Simulation summary

With PBE, we obtain for Mg2ZnO3 [P-3m1] a volume per atom of 9.9 Å3/atom. With PBEsol, we obtain for MgCdTe2 [P3m1] (remark: without LO-TO splitting) a top zone-centre optical mode of 245 1/cm. Calculations on W2SSe3 [P3m1] with PBE+D3(BJ) yield a unit cell dimension a of 3.255 angstrom, a unit cell dimension c of 12.76 angstrom, a ρ of 9.030 g/cm³ and a mean distance to the closest neighbouring atom of 2.495 angstrom. With PBEsol, we obtain for a sheet of InI (+1.6% biaxial strain in its plane) an IP of 4.82 eV. Calculations on K3GaSe3 [P2_1/c] (-3% biaxial strain in the (010) plane) with PBE yield a unit cell dimension a of 7.947 angstrom, a cell parameter along the b axis of 13.99 angstrom, a unit cell dimension c of 10.24 angstrom, a ρ of 3.128 g/cm³, a mean distance to the closest neighbouring atom of 2.774 angstrom and a shortest K–neighbor distance in the first coordination shell of 3.210 angstrom. Calculations on carbon [Fd-3m] with AIREBO (force field) (remark: doubtful: it includes the strain energy of another functional's geometry) yield a total energy with respect to the R-3m structure of -3.81 meV per atom. Calculations on CaCu2SnSe4 [I-4] with MACE-MPA-0 (machine-learned potential) yield an E_form of -0.63 eV atom⁻¹. When LiBr (Fm-3m) is measured, the volume is 20.81 Å³/atom (diffraction). Calculations on rock-salt lithium bromide [Fm-3m] with PBEsol yield a volume per atom of 19.8 Å3/atom.